With GFN1-xTB (tight binding), we obtain for Al5PAs3Sb in C2, #5 (C2 order with 50% unlike pairs) a mean atomic volume of 22 Å3/atom.
With LDA (VWN), we obtain for strontium tantalum titanium oxide (Sr3Ta2TiO9) in P-3m1, #164 a density of states within about 0.4 eV of the Fermi energy of 0.224 states/eV per atom.
Calculations on B7N3P3As in Imm2, #44 (+0.8% uniaxial strain along [001]) with HSE06 hybrid DFT yield a calculated smallest direct gap of 1.219 eV.
With r2SCAN meta-GGA, we obtain for Cu2Se in P-3m1 a D_calc of 7.292 g/cm3, a mean nearest-neighbor separation of 2.496 Å, a unit cell dimension a of 3.796 Å, a cell parameter along the c axis of 3.761 Å and an avg. NN distance at the Cu site (6 neighbors) of 2.541 Å. When Cu2Se (berzelianite, Fm-3m) is measured, the density is 6.835 g/cm³ (X-ray).
With MACE-MPA-0 (machine-learned potential), we obtain for tetragonal MoB (-1.5% uniaxial strain along [001]) a mean atomic volume of 10 Å3/atom. Measurements on unstrained MoB (I41/amd) find a volume of 10.23 Å³/atom (diffraction).
Calculations on InAu2Sb in P4/mmm with r2SCAN meta-GGA yield an E_f of -0.1 eV per atom.
Calculations on TiAs2O6F2 in P-3m1 with rev-vdW-DF2 yield a mean atomic volume of 14 Å3/atom.
With HSE06 hybrid DFT, we obtain for Fe5Cd in Cmmm (on the lattice of Fe5Zn) a calculated VBM–CBM gap of 0.0 eV.
Calculations on the Ba-Mg-Ag-Au compound BaMgAg2Au3 in C2, #5 with r2SCAN meta-GGA yield an avg. NN distance at the Ba site (20 neighbors) of 3.579 Å.
Calculations on V3WCN2 in Imm2, #44 with GFN1-xTB (tight binding) yield a mean atomic volume of 9 Å3/atom.
With SevenNet-l3i5 (machine-learned potential), we obtain for the Fe-Co-Ni compound Fe3Co3Ni in I4mm, #107 (remark: doubtful: it relaxed to a cell whose proportions differ from the given one's by over 8%) a polycrystalline shear modulus in the Voigt-Reuss-Hill approximation of 114.6 GPa, a polycrystalline Young's modulus (Hill) of 307.2 GPa, a single-crystal elastic constant C11 of 490.8 GPa, a single-crystal elastic constant C12 of 156.1 GPa, a single-crystal elastic constant C13 of 301.1 GPa and a single-crystal elastic constant C33 of 400.5 GPa.
With r2SCAN meta-GGA, we obtain for the Rh-Ag compound Rh7Ag in Fm-3m, #225 (+2.4% biaxial strain in the (001) plane, other dimensions held) a density of states within about 0.2 eV of the Fermi energy of 1.562 states/eV per atom, an energy difference ΔE with respect to the unstrained lattice of 26.20 meV per atom and a mean in-plane stress (negative in compression) of 11.52 GPa.
With r2SCAN meta-GGA, we obtain for vanadium palladium sulfide (VPdS2) in P-6m2, #187 a mean atomic volume of 16 Å3/atom.
With r2SCAN+rVV10, we obtain for Sr2CdZnO2S2 in P3m1, #156 a θ_D from elastic constants of 311.5 K.
Calculations on Fe5Ga in Cmmm with r2SCAN meta-GGA yield a unit cell dimension a of 3.976 Å, a lattice parameter b of 11.89 Å, a cell parameter along the c axis of 3.067 Å, a D_calc of 7.995 g/cm3 and a mean nearest-neighbor separation of 2.487 Å.
With HSE06 hybrid DFT, we obtain for mercury beryllium telluride (Hg2BeTe3) in I4/mmm, #139 an E_f of 0.1 eV per atom.
With MACE-MPA-0 (machine-learned potential), we obtain for Ti3C2O in C2/m, #12 a mean atomic volume of 10 Å3/atom.
With HSE06 hybrid DFT, we obtain for gallium scandium aluminum oxide (Ga2ScAlO6) in C2/m, #12 (on the lattice of Lu2ScAlO6) a mean nearest-neighbor separation of 1.908 Å and an avg. NN distance at the Ga site (5 neighbors) of 2.036 Å.
With r2SCAN meta-GGA, we obtain for lanthanum tin nitride (La3SnN2) in I4/mmm, #139 a D_calc of 6.333 g/cm3, a mean nearest-neighbor separation of 2.628 Å, a unit cell dimension a of 4.891 Å, a cell parameter along the c axis of 12.35 Å and an avg. NN distance at the N site (5 neighbors) of 2.512 Å.
With Stillinger-Weber (force field), we obtain for cadmium zinc sulfide (CdZn6S7) in R3m, #160 a frequency of the lowest Γ-point optical mode (negative values denote imaginary frequencies) of 33.61 1/cm.
Calculations on cubic perovskite BaMoO3 with r2SCAN meta-GGA yield an E_f of -2.6 eV per atom. When it is measured, the formation enthalpy is -1228 kJ/mol (cubic perovskite, powder, 298.15 K, oxygen bomb calorimetry).
With PBEsol+DMFT, we obtain for the Li-Nb-Ir-Al compound LiNbIrAl in F-43m, #216 a largest screened d-shell local moment in the paramagnetic phase of 0.031 Bohr magnetons and a largest instantaneous d-electron local moment of 1.723 Bohr magnetons.
With r2SCANh, we obtain for manganese zinc fluoride (MnZnF4) in P1, #1 (remark: not the ground state) a calculated VBM–CBM gap of 3.2 eV.
Calculations on the Ti-Cu-Pt compound Ti5Cu3Pt2 in P3m1, #156 with PET-OMat-S (machine-learned potential) yield a single-crystal elastic constant C44 of 37.95 GPa, a polycrystalline Poisson's ratio ν (Hill average) of 0.391, a longitudinal wave velocity of the polycrystalline aggregate of 4.345 km s⁻¹, a v_t (polycrystal) of 1.835 km s⁻¹ and a θ_D from elastic constants of 249.2 K.